First-principles data

Crystal, Symmetry, Functional, Result, expt.
CaYRh₂In₄, No. 38, r2SCAN meta-GGA, C44 23.1 GPa; C55 39.9 GPa; C66 64.8 GPa, -
C₁₂H₈FeN₂, No. 11, r2SCAN+rVV10, C44 3.9 GPa; C55 5.4 GPa; C66 8.5 GPa; C15 1.2 GPa; C25 2.4 GPa; C35 -1.7 GPa, -
Tm3Ni6Si2, Im-3m, r2SCAN meta-GGA, C11 220 GPa; C12 96.2 GPa; C44 95.7 GPa, -
TiCr₂Pt₉, No. 123, r2SCAN meta-GGA, C11 349 GPa; C12 193 GPa; C13 189 GPa; C33 348 GPa; C44 112 GPa; C66 119 GPa, -
CrIrTe₄, No. 12, r2SCAN+rVV10, C11 55.2 GPa; C12 43.6 GPa; C13 28.0 GPa; C22 107 GPa; C23 30.1 GPa; C33 104 GPa, -
kingstonite (Rh₃S₄), No. 12, r2SCAN meta-GGA, C44 81.6 GPa; C55 71.4 GPa; C66 76.8 GPa; C15 21.1 GPa; C25 -15.6 GPa; C35 -6.6 GPa, -
PtIrSe4, P2/m, r2SCAN+rVV10, C44 56.1 GPa; C55 25.2 GPa; C66 27.6 GPa; C15 0.9 GPa; C25 -9.1 GPa; C35 10.7 GPa, -
ScHfCu2Al4, Amm2, r2SCAN meta-GGA, C11 179 GPa; C12 108 GPa; C13 57.2 GPa; C22 204 GPa; C23 52.8 GPa; C33 238 GPa, -
Ba2Mg3In4Al, P-4m2, r2SCAN meta-GGA, C11 65.9 GPa; C12 16.1 GPa; C13 29.2 GPa; C33 62.7 GPa; C44 25.5 GPa; C66 25.2 GPa, -
KNaNbOF₅, No. 33, r2SCAN meta-GGA, C44 18.0 GPa; C55 10.3 GPa; C66 21.5 GPa, -
Y₅Ni₂, No. 15, r2SCAN meta-GGA, C46 -2.4 GPa, -
Y₅Si₂Sb₂, No. 64, r2SCAN+rVV10, C44 32.5 GPa; C55 48.5 GPa; C66 20.8 GPa, -
Y₄Cu₃Au, No. 25, r2SCAN meta-GGA, C11 87.9 GPa; C12 57.0 GPa; C13 68.6 GPa; C22 114 GPa; C23 62.9 GPa; C33 101 GPa, -
FeCoP₂, No. 11, r2SCAN meta-GGA, C44 149 GPa; C55 150 GPa; C66 134 GPa; C15 1.3 GPa; C25 5.2 GPa; C35 -1.0 GPa, -
C₈H₈N₆NiS₂, No. 14, r2SCAN+rVV10, C46 -0.4 GPa, -
C₂₄H₃₈Cu₄I₆N₄O₄, No. 2, r2SCAN+rVV10, C11 21.5 GPa; C12 14.1 GPa; C13 5.3 GPa; C22 22.4 GPa; C23 9.0 GPa; C33 26.1 GPa, -
V₂Ni₃Pd, No. 25, r2SCAN meta-GGA, C44 140 GPa; C55 59.8 GPa; C66 136 GPa, -
arsenolite (As4O6), Fd-3m, r2SCAN+rVV10, C11 25.8 GPa; C12 8.9 GPa; C44 13.7 GPa, -
K₂Au₃, No. 71, r2SCAN meta-GGA, C44 12.1 GPa; C55 6.7 GPa; C66 25.4 GPa, -
Ba₃CoN₃, No. 176, r2SCAN meta-GGA, C11 49.0 GPa; C12 11.6 GPa; C13 35.6 GPa; C33 99.8 GPa; C44 20.2 GPa, -
cubic gallium(III) antimonide, -, r2SCAN+rVV10, C11 88.6 GPa; C12 39.6 GPa; C44 44.2 GPa, "C11 88.5 GPa (cubic, 298 K), C12 40.33 GPa (298 K, ultrasonic wave velocities), C44 43.16 GPa (single crystal, 298 K)"
Mg5PdAu6, Immm, r2SCAN meta-GGA, C11 157 GPa; C12 102 GPa; C13 53.0 GPa; C22 110 GPa; C23 100 GPa; C33 152 GPa, -
tavorite lithium cobalt fluorosulfate, -, r2SCAN+U, C44 44.6 GPa; C55 27.6 GPa; C66 26.5 GPa; C14 12.3 GPa; C15 -1.9 GPa; C16 -9.7 GPa, -
Hf₃MnRh₂, No. 123, r2SCAN meta-GGA, C11 275 GPa; C12 156 GPa; C13 121 GPa; C33 325 GPa; C44 63.0 GPa; C66 71.9 GPa, -